First-principles data

At the PBE level, a (0001)-oriented surface of hexagonal SnNi3 (film thickness 6.4 Å) shows a WF of 4.69 eV.
According to PBE+D3(BJ), a freestanding sheet of 2H-TaS2 (5-layer stack) has a WF of 5.93 eV. Measurements on TaS2 (P63/mmc) find a work function of 5.6 eV.
At the vdW-DF-cx level, the (001) surface of Ni3Sn2Sb2 in C2/m (10.2 Å film) shows a WF of 4.31 eV.
At the PBEsol level, a (11-20)-oriented surface of ordered Hf0.5Ti0.5Si in R-3m, no. 166 (film thickness 3.8 Å) shows a WF of 4.49 eV.
At the PBEsol level, a (11-20)-oriented surface of Cs2GeCS in P-6m2, no. 187 (film thickness 7.1 Å) (remark: doubtful: the cells may differ in a second way, such as a distortion that only some of them made, so their differences needn't come from the stated change) shows a WF of 3.59 eV.
At the PBE level, the (11-20) surface of PtSeTe in P3m1 (5.9 Å film) shows a WF of 4.99 eV.
According to RPBE, a (10-11)-oriented surface of In in R-3m, no. 166 (film thickness 14.4 Å) has a WF of 3.72 eV. In experiments on In (tetragonal, In type, I4/mmm), the work function is 4.08 eV.
At the r2SCAN level, the (101) surface of CuO in P42/mmc (10.1 Å film) shows a WF of 5.46 eV. In the lab, CuO (tenorite, C2/c) shows a work function of 5.3 eV.